Simulation summary

Crystal & Symmetry & Case & Theory & Computed direct band gap [eV] & experiment \\
\hline
In5P3Sb2 & R3m & (11-20) surface, 8.7 Å film & DFT (PBE) & 1.011 & - \\
hafnium trisulphide (HfS3) & P21/m & 2D form, 2 layers thick & PBE0@PBE & 2.742 & HfS3 (monoclinic ZrSe3-type, P21/m): smallest direct gap = 2.3 eV (nanostructure, UV-vis-NIR absorption) \\
magnesium monoxide (MgO) & - & (1 1 0) face, t_film = 9.0 Å & PBE0@PBE & 4.340 & bulk MgO (Fm-3m): band gap = 8.0 eV (probably optical gap) \\
beta-trigermanium tetranitride & - & (0001) face, t_film = 4.7 Å & HSE06+D3(BJ) & 1.316 & - \\
zinc tin trioxide (ZnSnO3) & C2/m & - & DFT (PBE) & 0.700 & ZnSnO3 (R-3): band gap = 3.7 eV (powder, optical absorption) \\
ClMg2P & P-6m2 & (11-20) face, t_film = 9.0 Å & DFT (PBE) & 1.810 & - \\
Ga2InP3 & I-4m2 & - & HSE06@PBE & 2.023 & - \\
CdHgS2 & R3m & (11-20) face, t_film = 6.2 Å & HSE06@PBE & 2.154 & - \\
MoSe4W & Pmmn & 2D form, 2 layers thick & BLYP & 1.328 & bulk MoSe4W (alloy, P63/mmc): smallest direct gap = 1.56 eV (optical absorption at room temperature) \\
HgPbSTe & R3m & (11-20) surface, 9.6 Å film & DFT (PBEsol) & 1.170 & - \\
AlGaInP3 & P3m1 & (11-20) face, t_film = 4.0 Å & HSE06@PBE & 2.793 & - \\
β-gallium sesquioxide & C2/m & (1 0 0) face, t_film = 11.8 Å & HSE06@PBE & 4.194 & bulk Ga2O3 (β, C2/m): smallest direct gap = 4.9 eV (ARPES) \\
2H epsilon-gallium monoselenide & - & - & DFT-LDA & 0.544 & smallest direct gap = 2.02 eV (2H epsilon layered hexagonal, 300 K, optical absorption) \\
sodium metaniobate (NaNbO3) & - & thin (10-11)-oriented layer, approx. thickness 9 Å, Se instead of the outermost O & HSE06@PBE & 3.851 & - \\
Be3SSe2TeZn & Cm & (0 1 0) face, t_film = 7.6 Å & DFT (PBEsol) & 1.875 & - \\
wurtzite InN & P63mc & (10-10) surface, 12.4 Å film & HSE06 hybrid DFT & 0.849 & bulk InN (wurtzite, P63mc): band gap = 0.67 eV (300 K) \\
BiSb3Se2Te4 & Pm & sheet, 2 layers & PBEsol+D3 & 0.484 & - \\
Al2GaInO6 & P-3m1 & - & HSE06@PBE & 4.706 & - \\
greenockite (cadmium monosulfide) & - & (10-10) face, t_film = 14.5 Å & vdW-DF2 & 1.395 & bulk CdS (P63mc): band gap = 2.42 eV (bulk) \\
magnesium telluride (MgTe) & - & thin (001)-oriented layer, approx. thickness 12 Å, Se instead of the outermost Te & HSE06@PBE & 1.776 & - \\
rutile-type silicon(IV) oxide & - & (1 0 0) face, t_film = 8.5 Å & DFT (PBE) & 4.590 & bulk SiO2 (P42/mnm): optical gap = 8.75 eV (single crystal, 290 K, optical absorption threshold) \\
antimonyl bromide (SbOBr) & P4/nmm & - & HSE06 hybrid DFT & 2.824 & - \\
3R-AgO2Rh & - & - & HSE06 hybrid DFT & 2.456 & - \\
Al5GaN6 & P31m & - & HSE06@PBE & 5.132 & - \\
zirconium titanate (ZrTiO4) & Pmma & (1 0 0) face, t_film = 5.8 Å & r2SCAN meta-GGA & 3.005 & bulk ZrTiO4 (alloy, Pbcn): band gap = 3.65 eV (diffuse reflectance at room temperature) \\
In2GaAs3 & I-4m2 & (100) surface, 8.3 Å film & rev-vdW-DF2 & 0.795 & - \\
Al3AsBi3In & Cm & (0 1 0) face, t_film = 11.1 Å & r2SCAN+rVV10 & 0.882 & - \\
antimony(III) bromide (SbBr3) & R-3 & 2D form, number of layers: 1 & DFT-LDA & 3.069 & - \\
yttrium orthotantalate (YTaO4) & P21 & (1 0 0) face, t_film = 10.2 Å & DFT (PBE) & 3.028 & bulk YTaO4 (C2/c): band gap = 5.0 eV (transmittance) \\
BrClNa2 & R-3m & (11-20) face, t_film = 10.4 Å & HSE03 & 4.755 & - \\
Al2Ga2GeO8 & C2/m & (0 0 1) face, t_film = 7.6 Å & WC & 1.220 & - \\
Al3AsP2 & P3m1 & - & HSE06@PBE & 3.220 & - \\